DFT results

At the LDA level, Mo2FeGaN [P4/mmm] (on the lattice of Cr2FeGaN) shows a calculated E_gap of 0.00 eV. At the rVV10 level, PPbF₇ [P1̄] shows a calculated E_gap of 5.28 eV. According to r2SCAN+rVV10, Zr₂BiAs [R3̄m] has a calculated E_gap of 0.00 eV. According to LDA, Zn6InO8 [Fm-3m] has a calculated E_gap of 0.00 eV. According to WC, KLuO₂ [P6₃/mmc] has a calculated E_gap of 3.50 eV. According to HSE06+D3(BJ), Ta3SBr7 [Cm] (+3% uniaxial strain along [010], other dimensions held) has a calculated E_gap of 1.60 eV. At the HSE level, IrSbS [P21/c] shows a calculated E_gap of 1.34 eV. When LaTaN2O (C2/m) is measured, the band gap is 1.99 eV (powder, diffuse reflectance). At the r²SCAN level, LaTaN₂O [P4mm] shows a calculated E_gap of 0.97 eV. According to HSE06+D3(BJ), TiVSn₂S₈ [P3̄m1] ((0001) biaxial strain, ε = -1.2%) (remark: doubtful) has a calculated E_gap of 0.35 eV. At the PBEsol+DMFT level, VNi [P4/mmm] (ε_[001] = +0.5%, uniaxial) shows a calculated E_gap of 0.00 eV. According to PBE0, Sb₂S₇ [P1̄] ((001) biaxial strain, ε = -3%) has a calculated E_gap of 2.56 eV. According to HSE, CaLa2TiO6 [R-3] (on the lattice of CaLa2ZrO6) has a calculated E_gap of 4.66 eV. According to HSE, Sr2MnF6 [Cmce] (on the lattice of Sr2CuF6) has a calculated E_gap of 5.14 eV. At the HSE level, CuZnInSe₃ [Cm] shows a calculated E_gap of 0.43 eV. At the HSE level, ZrW₄Se₁₀ [P3̄m1] (fixed ZrTi₄Se₁₀ cell) shows a calculated E_gap of 0.00 eV. When unstrained CePt4In (cubic, F-43m) is measured, the band gap is 0 eV (a metal, no gap). At the GGA-PBEsol level, CePt₄In [F4̄3m] ((001) biaxial strain, ε = -2%) shows a calculated E_gap of 0.00 eV. When Ga2Te5 (I4/m) is measured, the smallest direct gap is 1.36 eV (film, optical absorption corrected for scattering). According to DSH, Ga₂Te₅ [I4/m] (ε_[100] = +2%, uniaxial) has a calculated E_gap of 1.74 eV. At the HSE level, Ba₂PdNiSb₂ [P6̄m2] ((0001) biaxial strain, ε = +2.4%) shows a calculated E_gap of 0.00 eV. At the HSE level, CaH₂ [Fm3̄m] ((001) biaxial strain, ε = -1%) shows a calculated E_gap of 1.03 eV. At the HSE level, WGe2 [I4/mmm] (+2.4% biaxial strain in the (110) plane) shows a calculated E_gap of 0.00 eV. When Ta2B (I4/mcm) is measured, the band gap is 0 eV (C16 (Al2Cu type), a metal, no gap). According to LAK, Ta2B [I4/mcm] has a calculated E_gap of 0.00 eV. At the GGA-PBEsol level, CoNi₆Sb [P4/mmm] ((110) biaxial strain, ε = +1%) shows a calculated E_gap of 0.00 eV. At the HSE level, NiZnGe₆N₆ [Fm3̄m] shows a calculated E_gap of 0.93 eV. At the HISS level, TiSiGe [Amm2] ((010) in-plane biaxial strain of +1.5%, no out-of-plane cell relaxation) shows a calculated E_gap of 0.00 eV.